DFT results

compound, space group, system, method, remark, result, experiment
ZrSi7C8, R3m, -, PBE, -, cell volume per atom 11.2 Å^3/atom, -
Ca3ZnO4, Imm2, -, r²SCAN, doubtful, minimum distance from Zn to any other atom 1.995 Å, -
ordered Sn0.5Ge0.25Si0.25, No. 11, -, optB86b-vdW, doubtful: it includes the strain energy of another functional's geometry, E_f 0.08 eV per atom, -
MgAl2HfO6, P4/mmm, -, PET-OMAD-S (machine-learned potential), -, cell volume per atom 9.5 Å^3/atom, -
Cd3Mg3SSe5, No. 156, -, PET-OMAD-S (machine-learned potential), -, lowest zone-center optical phonon frequency (negative if imaginary) 22.38 cm-1, -
Hg2AgF3, No. 164, -, PBEsol, -, DOS within ~0.2 eV of EF 0.273 states/eV per atom, -
NaMgVO4, No. 63, +1% uniaxial strain along [001], PBEsol, -, cell volume per atom 11.9 Å^3/atom, -
ordered Hf0.25Ti0.75O2, No. 3, +1% biaxial strain in the (001) plane, r²SCAN, -, cell volume per atom 10.8 Å^3/atom, -
LiCaSn, P-6m2, -, WC, -, cell volume per atom 24.3 Å^3/atom, -
baddeleyite-type hafnium oxide, -, -, HSE06@PBE, -, theoretical bandgap energy 5.90 eV, band gap 5.9 eV
antiperovskite Ti3TlC, -, -, optB88-vdW, -, E_f -0.50 eV per atom, -
NbWS2Se2, No. 156, -0.8% biaxial strain in the (0001) plane, GFN1-xTB (tight binding), -, DOS within ~0.2 eV of EF 0.753 states/eV per atom; E_strain 1.131 meV per atom; mean in-plane stress (negative in compression) -1.361 GPa, -
Ti2CoAuP2, Pmn21, -, PBE, -, cell volume per atom 14.2 Å^3/atom, -
ordered NiGe0.5Si0.5, No. 11, -, PBE, -, cell volume per atom 13.0 Å^3/atom, -
AlCu, P4/mmm, -, PBE, -, cell volume per atom 13.6 Å^3/atom, AlCu (C2/m): volume 14.03 Å³/atom (diffraction)
cubic rubidium lead trichloride, -, at 0.5 GPa, PBE, -, cell volume per atom 36.3 Å^3/atom, -